Na<sub>6</sub>Si<sub>3</sub>OS<sub>8</sub> (P2<sub>1</sub>/c, monoclinic)
functional: PBE+D3
average volume per atom: 21.0 Å3/atom

GdAl<sub>2</sub> (Fd-3m, cubic)
functional: PBE0
average volume per atom: 20.5 Å3/atom

CsSc(SeO<sub>3</sub>)<sub>2</sub> (Pnma, orthorhombic), on the r2SCAN structure
functional: CAM-B3LYP
theoretical E<sub>gap</sub>: 9.05 eV
experiment: optical gap 5.2 eV (298 K, UV-vis diffuse reflectance)

rocksalt cadmium oxide
functional: DFT (PBE)
average volume per atom: 13.6 Å3/atom
experiment: volume 12.95 Å³/atom (diffraction)

beta-strontium cyanamide
functional: DFT (PBE)
formation enthalpy: -0.84 eV/atom
experiment: SrCN2 (phase not stated): formation enthalpy -72.5 kcal/mol, or -0.786 eV/atom (298 K)

lead metasilicate (P2/c, monoclinic)
functional: vdW-DF2
unit-cell parameter a: 11.455 angstrom
unit cell dimension b: 7.235 angstrom
c-axis lattice parameter: 13.358 angstrom
unit-cell angle β: 119.36 deg
experiment: a = 11.195, b = 7.037 Å (single crystal, single-crystal X-ray diffraction, on the paper's own axes)

rocksalt niobium carbide (Fm-3m, cubic)
functional: DFT (PBEsol)
formation enthalpy: -0.62 eV/atom
experiment: formation enthalpy -138.1 kJ/mol (cubic, 298 K)

6H-B phase of Ba<sub>3</sub>NiSb<sub>2</sub>O<sub>9</sub>
functional: DFT (PBE)
remark: in its own antiferromagnetic order
net magnetic moment μ: 0.00 μB/atom

polydymite (trinickel tetrasulfide)
functional: MS2
formation enthalpy: -0.41 eV/atom
experiment: formation enthalpy -301.2 kJ/mol (298 K)

NbBr5 (P-1)
functional: revTPSS
remark: it relaxed far from the starting structure
formation enthalpy: -0.90 eV/atom
experiment: NbBr5 (monoclinic): formation enthalpy -556 kJ/mol (298 K)

cesium antimony iodide (P-3m1, trigonal), on the r2SCAN+rVV10 structure
functional: DD-r²SCANH with spin-orbit coupling
theoretical smallest direct gap: 2.15 eV

CsDyCdSe3 (Cmcm)
functional: HSEsol
formation enthalpy: -1.56 eV/atom